compound & symmetry & case & functional & remark & result & experimental value \\
\hline
GaB$_{5}$As$_{6}$ & Pmm2, no. 25 & uniaxial strain ε = -1% along [001] & GFN1-xTB (tight binding) & - & strain-induced change in total energy 0.837 meV/atom; longitudinal stress in uniaxial tension (+) or compression (−) -1.828 GPa & - \\
tungsten digermanide & I4/mmm, no. 139 & under biaxial strain of -0.5% in the (100) plane & PBE+SOC & - & DOS near E$_{F}$ (about ±0.2 eV) 0.266 states/eV per atom; average v$_{F}$ 4.523 10⁵ m/s & - \\
MnZn$_{6}$ & Cmmm, no. 65 & - & PET-OMat-S (machine-learned potential) & - & Voigt–Reuss–Hill shear modulus 40.47 GPa; Young's modulus (Voigt–Reuss–Hill average) 102.7 GPa; highest Gamma-point phonon wavenumber of the calculated cell 259.7 cm^-1; Poisson's ratio (Voigt–Reuss–Hill average) 0.269; v$_{L}$ (polycrystal) 4.303 km/s; polycrystalline transverse sound velocity 2.418 km/s & - \\
Sc$_{5}$In$_{2}$N$_{7}$ & C2/m, no. 12 & - & SevenNet-l3i5 (machine-learned potential) & - & cell volume per atom 12.0 Å³/atom & - \\
CaCdSbI & Pmm2, no. 25 & pressure: 1 GPa & DFT-PBE & - & cell volume per atom 42.0 Å³/atom & - \\
rock salt magnesium telluride & - & - & DFT (r2SCAN) & - & Voigt–Reuss–Hill shear modulus 34.22 GPa; Young's modulus (Voigt–Reuss–Hill average) 83.75 GPa; E − E$_{WZ}$ 76.12 meV/atom & - \\
Sr$_{2}$HfPbO$_{6}$ & Pmm2, no. 25 & - & MACE-MPA-0 (machine-learned potential) & - & lowest ω$_{opt}$(Γ) (< 0 if imaginary) -46.32 cm^-1 & - \\
nickelous oxide & P4$_{2}$/mnm, no. 136 & - & DFT-PBEsol & without LO-TO splitting & top zone-centre optical mode 579 cm^-1 & NiO (R-3m): highest zone-centre phonon = 398.6 cm⁻¹ (295 K, infrared reflectivity) \\